{"formula": "V4MgO10", "sg": "No. 38", "xc": "r2SCAN+U", "remark": "without LO-TO splitting", "top zone-centre optical mode [cm^-1]": 1095}
{"formula": "HfSc2O5", "sg": "No. 63", "xc": "r2SCAN meta-GGA", "remark": "without LO-TO splitting", "top zone-centre optical mode [cm^-1]": 748}
{"formula": "CaSr4O5", "sg": "No. 87", "xc": "PBE0", "remark": "without LO-TO splitting", "top zone-centre optical mode [cm^-1]": 379}
{"formula": "ScSbTe3", "sg": "No. 62", "xc": "r2SCAN+rVV10", "remark": "without LO-TO splitting", "top zone-centre optical mode [cm^-1]": 255}
{"formula": "La3YO6", "sg": "Ia-3", "xc": "HSE06 hybrid DFT", "remark": "without LO-TO splitting", "top zone-centre optical mode [cm^-1]": 537}
{"formula": "Zn2SnGeN4", "sg": "Pmn21", "xc": "r2SCANh", "remark": "without LO-TO splitting", "top zone-centre optical mode [cm^-1]": 750}
{"formula": "Pr2PbSe4", "sg": "No. 122", "xc": "HSE06 hybrid DFT", "remark": "without LO-TO splitting", "top zone-centre optical mode [cm^-1]": 174}
{"formula": "SrNb2O6", "sg": "P21/c", "xc": "r2SCANh", "remark": "without LO-TO splitting", "top zone-centre optical mode [cm^-1]": 908}
{"formula": "SnMnLi2O4", "sg": "No. 7", "xc": "r2SCAN meta-GGA", "remark": "without LO-TO splitting", "top zone-centre optical mode [cm^-1]": 658}
{"formula": "Cr5O12", "sg": "No. 60", "xc": "r2SCAN+U", "remark": "without LO-TO splitting", "top zone-centre optical mode [cm^-1]": 1102}
{"formula": "Gd3SbO7", "sg": "No. 63", "xc": "r2SCAN meta-GGA", "remark": "without LO-TO splitting", "top zone-centre optical mode [cm^-1]": 770}
{"formula": "Ba2NH", "sg": "R-3m", "xc": "r2SCANh", "remark": "without LO-TO splitting", "top zone-centre optical mode [cm^-1]": 678}
{"formula": "BiBO3", "sg": "P21/c", "xc": "HSE06 hybrid DFT", "remark": "without LO-TO splitting", "top zone-centre optical mode [cm^-1]": 1290}
{"formula": "V2O5", "sg": "P4/n", "xc": "HSEsol", "remark": "without LO-TO splitting", "top zone-centre optical mode [cm^-1]": 1106, "expt.": "V2O5 (layered V2O5 (PDF 41-1426), Pmmn): highest zone-centre phonon 996 cm⁻¹ (powder, operando Raman spectroscopy)"}
{"formula": "Ba3NiO4", "sg": "R-3c", "xc": "r2SCAN meta-GGA", "remark": "without LO-TO splitting", "top zone-centre optical mode [cm^-1]": 607}
{"formula": "Sn2TiO4", "sg": "No. 135", "xc": "r2SCAN meta-GGA", "remark": "without LO-TO splitting", "top zone-centre optical mode [cm^-1]": 653}
{"formula": "LiZnBO3", "sg": "Cc", "xc": "r2SCANh", "remark": "without LO-TO splitting", "top zone-centre optical mode [cm^-1]": 1337}
{"formula": "HgCs2GeTe4", "sg": "No. 121", "xc": "r2SCAN+rVV10", "remark": "without LO-TO splitting", "top zone-centre optical mode [cm^-1]": 220}
{"formula": "Ba3MgTa2O9", "sg": "P-3m1", "xc": "r2SCAN meta-GGA", "remark": "without LO-TO splitting", "top zone-centre optical mode [cm^-1]": 811}
{"formula": "CuNa2P", "sg": "No. 63", "xc": "r2SCAN+rVV10", "remark": "without LO-TO splitting", "top zone-centre optical mode [cm^-1]": 378}
{"formula": "Pt3CdO6", "sg": "No. 65", "xc": "HSE06 hybrid DFT", "remark": "without LO-TO splitting", "top zone-centre optical mode [cm^-1]": 729}
{"formula": "HgMgSi2P4", "sg": "No. 82", "xc": "r2SCANh", "remark": "without LO-TO splitting", "top zone-centre optical mode [cm^-1]": 489}
{"formula": "beta-WLa2O6", "sg": "No. 19", "xc": "HSE06 hybrid DFT", "remark": "without LO-TO splitting", "top zone-centre optical mode [cm^-1]": 899}
{"formula": "Cd3Te2O6Cl2", "sg": "No. 12", "xc": "r2SCAN+D4", "remark": "without LO-TO splitting", "top zone-centre optical mode [cm^-1]": 803}